RuO2 (Pa-3): calculated and measured properties

Bulk modulus. Calculations give 255 GPa with BLYP, 339 GPa with DFT-LDA, 286 GPa with revPBE+D3, 275 GPa with SCAN, 263 GPa with BEEF-vdW, 258 GPa with LAK, 272.1 GPa with SevenNet-0 (machine-learned potential), 295 GPa with rev-vdW-DF2, 281 GPa with DFT (PBE), 314 GPa with DFT (PBEsol), 297 GPa with optB86b-vdW, 267.2 GPa with PET-OMat-S (machine-learned potential), 267 GPa with r2SCAN meta-GGA and 307 GPa with vdW-DF-cx. Experiment gives 399 GPa (cubic Pa-3).

Lattice constant a. Calculations give 4.985 Å with vdW-DF2, 4.844 Å with r2SCAN meta-GGA, 4.899 Å with revPBE, 4.874 Å with DFT (PBE), 4.849 Å with SCAN, 4.852 Å with PBE+D3, 4.817 Å with DFT (PBEsol), 4.909 Å with RPBE, 4.807 Å with HSEsol, 4.847 Å with HSE06 hybrid DFT, 4.853 Å with revPBE+D3, 4.84 Å with r²SCAN0, 4.779 Å with DFT-LDA and 4.849 Å with PBE0. In the lab it is 4.859 Å (time-of-flight neutron powder diffraction).

C44. Calculations give 187.8 GPa with DFT-LDA, 177.5 GPa with vdW-DF-C09, 140 GPa with vdW-DF2, 177 GPa with SCAN, 170 GPa with vdW-DF-cx, 176.1 GPa with DFT (PBEsol), 162 GPa with LAK, 164 GPa with revPBE+D3, 160 GPa with DFT (PBE), 110.5 GPa with MACE-MPA-0 (machine-learned potential), 176.9 GPa with r2SCAN meta-GGA, 199 GPa with r²SCAN0, 199 GPa with HSEsol and 83.81 GPa with GFN1-xTB (tight binding). Experiment gives 144 GPa (cubic Pa-3, Brillouin scattering).